DFT results

According to mBEEF, Y2Ir2In (space group Immm) has a mean atomic volume of 21.3 Å³ per atom. At the PBEsol level, Mg2Cd3S3Se2 (space group R3m) (+1.5% biaxial strain in the (0001) plane) (remark: without LO-TO splitting) shows an ω_max(Γ) of 349 cm-1. At the evGW0@r2SCAN level, Sb2SSeTe (space group P21/m) shows a calculated energy gap of 0.37 eV. According to LDA, MgBi2Te4 (space group R-3m) (remark: without LO-TO splitting) has an ω_max(Γ) of 212 cm-1. According to SOGGA, Ag2RbPS4 (space group I-42m) has a hole effective mass mh* harmonically averaged over directions of 0.553 m_e, a G_VRH of 13.57 GPa, a VRH-averaged elastic modulus E of 37.12 GPa, an elastic modulus C11 of 79.05 GPa and an elastic modulus C12 of 60.46 GPa. At the r2SCAN level, NaGaGe (space group P6_3/mmc) shows a mean atomic volume of 23.3 Å³ per atom. At the PBEsol level, Ba2SrAu (space group P4/mmm) shows a mean atomic volume of 42.1 Å³ per atom. According to PBEsol, SnZn4Se2Te3 (space group R3m) has a formation enthalpy of -0.27 eV atom⁻¹. At the r2SCAN level, PdAgO2 (space group Pmmm) ((001) biaxial strain, ε = -2%) shows a density of electronic states g(E) within roughly 0.2 eV on either side of the Fermi level of 0.442 states/eV per atom, a ⟨vF⟩ of 3.242 10⁵ m/s, a strain energy of 5.327 meV/atom and a mean in-plane stress σ∥ (positive = tensile) of -3.045 GPa. At the HSE06 level, Fr2Mn2BrCl5 (space group Amm2) (uniaxial strain ε = +0.8% along [100]) (remark: not the ground state) shows a lowest ω_opt(Γ) (< 0 if imaginary) of 18.33 cm-1. At the HSE06 level, Ag2InCl3 (space group Immm) shows a calculated energy gap of 3.14 eV. According to HSE06+D3(BJ), AuGeSeS2 (space group C2/m) has a mean atomic volume of 21.9 Å³ per atom. At the r2SCAN level, ordered CdS0.5Se0.5 (space group I4_1/amd) (at 2 gigapascals) shows a mean atomic volume of 21.1 Å³ per atom. According to vdW-DF-cx, B2 rhodium aluminide (uniaxial strain ε = +2% along [110]) has a lowest ω_opt(Γ) (< 0 if imaginary) of 272.7 cm-1. According to r2SCAN, ScSe2 (space group C2/m) has a calculated energy gap of 0.00 eV. According to HISS, ScNiAl2 (space group Cmcm) has a calculated energy gap of 0.00 eV. According to MACE-MPA-0 (machine-learned potential), In4BAs2PSb2 (space group Cm) ((001) biaxial strain, ε = -0.8%) has a lowest ω_opt(Γ) (< 0 if imaginary) of 45.72 cm-1. According to PBEsol, HfIrSn (space group F-43m) has a K0 of 159 GPa. At the PBEsol level, KAg2SbCl6 (space group R-3) (remark: without LO-TO splitting) shows an ω_max(Γ) of 244 cm-1. At the SevenNet-l3i5 (machine-learned potential) level, InBiO4 (space group Cmmm) ((001) biaxial strain, ε = -0.75%) (remark: without LO-TO splitting) shows an ω_max(Γ) of 610 cm-1. According to r2SCAN, ZnLi3 (space group I4/mmm) has a formation enthalpy of -0.08 eV atom⁻¹. At the mBEEF level, ZrAuAl (space group Amm2) shows a mean atomic volume of 18.1 Å³ per atom. According to HSE06, CuAl3As2Te2 (space group P-4m2) has a lowest ω_opt(Γ) (< 0 if imaginary) of 52.74 cm-1. In experiments on Ca (Fm-3m), the volume is 43.63 Å³/atom (299 K, diffraction). At the MEAM (force field) level, hcp Ca (space group P63/mmc) shows a mean atomic volume of 43.5 Å³ per atom.